Within PBEsol, Mn_{Fe} in L21 TaFe2Al (substitution level 1/16) (remark: doubtful) is found to have a total magnetization of the cell of 0.333 Bohr magnetons and a largest atomic spin magnetic moment of 0.177 Bohr magnetons. A neutral N vacancy (next to 4 Sc and 2 Y) in YSc3AlN5 (Cm) (50-atom cell, from the pure elements) was studied in PBEsol, where its ΔE_f equals 3.52 eV. Within PBE, LuScS2 (P4/mmm, tetragonal) is found to have a ρ of 6.293 g/cm³, a mean NN distance of 2.655 Å, a mean interatomic distance between scandium and its 6 nearest neighbouring atoms of 2.656 Å and a mean interatomic distance between lutetium and its 6 nearest neighbouring atoms of 2.656 Å. Within LDA, the (10-10) face of AgLiCl2 (R-3m, rhombohedral) (film thickness 8.6 Å) is found to have an ionization potential (IP) of 6.13 eV. Within HSE06@PBE, the (0001) face of alpha-Ga2O3 (R-3c, rhombohedral) (film thickness 4.5 Å) is found to have an electron affinity χ of 3.58 eV. In the lab, Ga2O3 (C2/m) shows an electron affinity of 4 eV (approximate). Within HSE06@PBE, ordered GaAs0.5P0.5 (Cm, monoclinic) is found to have a theoretical band-gap energy of 1.76 eV. Experiment gives GaAs0.5P0.5 (alloy, F-43m) a band gap of 2.0 eV (300 K). HfZr3O8 (P-4m2) was studied in LDA+U, where its cell volume per atom equals 10.8 Å3/atom. Within BLYP, the (100) face of WIrO4 (Cmmm, orthorhombic) (film thickness 13.2 Å) (remark: doubtful: it includes the strain energy of another functional's geometry) is found to have a surface energy γ of 1.41 J m⁻². Within MACE-MPA-0 (machine-learned potential), CoAgCu (P21/m) is found to have a bulk modulus K of 119 GPa. The (001) surface of baddeleyite-type TiO2 (P21/c) (7.4 Å film) was studied in PBEsol, where its electron affinity χ equals 4.82 eV. In experiments on TiO2 (rutile, P42/mnm), the electron affinity is 4 eV (single crystal, vacuum-reduced n-type, derived using Au work function 4.9 eV, Au Schottky barrier height). A freestanding sheet of PbSnI6 (R3, rhombohedral) (1-layer) was studied in rev-vdW-DF2, where its cleavage energy equals 0.23 J m⁻². Within LDA, the (110) surface of Ni2GeSi (Pmm2) (4.5 Å film) (remark: doubtful: it includes the strain energy of another functional's geometry) is found to have a surface energy γ of 1.23 J m⁻².